Computed values

| Formula | Symmetry | Case | observed | Theory | Remark | Result |
|---|---|---|---|---|---|---|
| intermetallic Mg2PdAuAl | C2/c | - | - | DFT-PBEsol | - | energy of formation -0.6 eV per atom |
| intermetallic Ni7Ag | Fm-3m | - | - | DFT-HSE06 | doubtful: the cells may be in different spin or electronic states, so their differences needn't come from the stated change; without LO-TO splitting | top optical phonon 288 cm⁻¹ |
| intermetallic Ti3Ir | Cmcm | - | Ti3Ir (Pm-3n): volume = 15.64 Å³/atom (diffraction) | DFT-PBEsol | - | volume 15 Å³ per atom |
| In3Al2GaP5Bi | Cm | - | - | DFT-r2SCAN | - | mean electron mass 0.11 electron masses |
| SrSbN | P21/m | - | - | GAM | - | volume 25 Å³ per atom |
| C3 Cd1 Mg2 N6 | C2/m | - | - | mBJ | - | calculated band gap 4.4 eV |
| As1 Ba1 Ca2 P1 | P4mm | - | - | DFT-r2SCAN | - | volume 36 Å³ per atom |
| 4H-SiC | P63mc | -1.5% biaxial strain in the (10-10) plane | SiC (4H, P63mc): electron mobility = 400 cm²/(V s) (1e+18 carriers per cm³, approximate value); unstrained SiC (4H, P63mc): hole mobility = 120 cm²/(V s) (300 K, maximum) | PBEsol on HSE06 bands + spin-orbit coupling | - | electron mobility at 300 K (mean over directions) 1008 cm²/(V s); electron mobility at 300 K (in the strained plane, on average) 859.8 cm²/(V s); electron mobility at 300 K (normal to the strained plane) 1305 cm²/(V s); hole mobility at 300 K (mean over directions) 261.4 cm²/(V s); hole mobility at 300 K (in the strained plane, on average) 351.1 cm²/(V s); hole mobility at 300 K (normal to the strained plane) 82.02 cm²/(V s) |
| Sb1 Sc1 Se2 Te1 | Cm | - | - | rVV10 | - | lowest optical phonon at the zone centre (negative if imaginary) 43.26 cm⁻¹ |
| Cs2AgBiCl6 double perovskite | - | (001)-plane biaxial strain: -1.6% | - | r2SCAN+D3(BJ)-ATM | - | lowest optical phonon at the zone centre (negative if imaginary) -28.63 cm⁻¹; mean electronic relative permittivity 3.893; long-wavelength refractive index (mean over directions) 1.973; birefringence (extraordinary less ordinary index) -0.036 |
| Ca2PbBr6 | C2/m | -1.2% biaxial strain in the (001) plane | - | r2SCAN+D3(BJ) | - | volume 33 Å³ per atom |
| intermetallic MgIrCuGa | F-43m | - | - | SG4 | without LO-TO splitting | top optical phonon 322 cm⁻¹ |
| intermetallic MgScAg2 | Fm-3m | - | - | rSCAN | - | calculated band gap 0.0 eV |
| F3 O3 Rb3 W1 | R3 | - | - | HSE06+BSE | - | binding energy of the lowest direct exciton 3.279 eV; energy of the lowest bright exciton 4.294 eV; refractive index at 589 nm with excitons 1.679 |
| titanium molybdenum aluminum carbide Ti5MoAl2C4 | P3m1 | - | - | DFT-PBEsol | - | density of states within about 0.4 eV of the Fermi level 0.329 states/eV per atom; shear modulus (Hill average) 140.3 GPa; Young's modulus (Hill average) 334.0 GPa; elastic constant C11 379.6 GPa; elastic constant C12 81.57 GPa; elastic constant C13 93.01 GPa |
| KN3 | R-3m | - | - | DFT (LDA) | - | hole mass (harmonic mean over directions) 1.691 m_e; elastic constant C11 28.18 GPa; elastic constant C12 18.37 GPa; elastic constant C13 28.91 GPa; elastic constant C33 74.35 GPa |
| Br3 Cl1 Fr4 | Pm-3m | - | - | vdW-DF2 | - | bulk modulus 13 GPa |
| intermetallic ScIrGa2 | Cmcm | at p = 1.5 GPa | - | DFT-r2SCAN | - | lattice constant a 4.193 Å; lattice constant b 9.611 Å; lattice constant c 6.558 Å; density 9.465 g/cm³; mean distance to the nearest neighbour 2.585 Å; shortest distance from Ir to its first shell of neighbours 2.530 Å |
| hafnium zirconium rhodium arsenide HfZrRh2As2 | R3m | - | - | LAK | - | hole mass (harmonic mean over directions) 0.289 m_e |
| cesium calcium iodide Cs2CaI4 | I4/mmm | - | - | DFT-HSE06 | - | calculated smallest direct gap 4.942 eV |
| lithium hafnium iridium germanide LiHfIrGe | F-43m | - | - | PET-MAD-S 1.6 (machine-learned potential) | - | longitudinal speed of sound in a polycrystal 4.321 km/s; transverse speed of sound in a polycrystal 2.132 km/s; elastic Debye temperature 287.5 K |
| SrAg2SiS3Se | P1 | - | - | PET-OMAD-S (machine-learned potential) | - | volume 22 Å³ per atom |
| scandium lanthanum silicide Sc2LaSi6 | P6/mmm | - | - | OFR2 | doubtful | density of states within about 0.2 eV of the Fermi level 0.480 states/eV per atom |
| Al3 As1 N2 | P63mc | using the Ga3N2As cell parameters | - | mTASK | - | density of states within about 0.4 eV of the Fermi level 0.056 states/eV per atom |